formula  symmetry  case  functional  remark  calculated electronic band gap [eV]  observed
Sn3PO4F3  No. 146  -  revTPSS  -  3.99  band gap 4.31 eV (powder, 295 K, diffuse reflectance)
ordered InAs0.75Sb0.25  No. 156  -  LAK  -  0.00  -
B2SbAs  No. 6  -  LDA  -  0.65  -
MoSSe  No. 186  -  PBE0@PBE  -  1.78  MoSSe (P3m1): band gap 1.96 eV (film, 1 layer, 13 K, scanning tunnelling spectroscopy)
Ni3Pt  No. 12  +2% uniaxial strain along [010], other dimensions held  GGA-PBE  -  0.00  -
CuF  F-43m  -  GGA-PBEsol  -  0.00  -
Al3InCd2O8  No. 8  +4.5% biaxial strain in the (001) plane  r²SCAN  -  1.44  -
rock salt CaTe  -  -  PBE0  -  3.14  optical gap 4.1 eV
NbPb2ScO6  No. 123  -  HSE  -  2.42  NbPb2ScO6 (alloy, Pm-3m): band gap 3.2 eV (optical absorption edge)
InGaAlAs3  Cm  -  HSE  -  1.42  -
γ-InSe  No. 160  -  PBE+D3(BJ)  -  0.30  band gap 1.26 eV (300 K, Photoluminescence)
CrVCl6  -  atomically thin sheet, +1% uniaxial strain in its plane, at right angles to a shortest lattice vector, other dimensions held  GGA-PBE  doubtful: the cells may differ in a second way, such as a distortion that only some of them made, so their differences needn't come from the stated change  0.18  -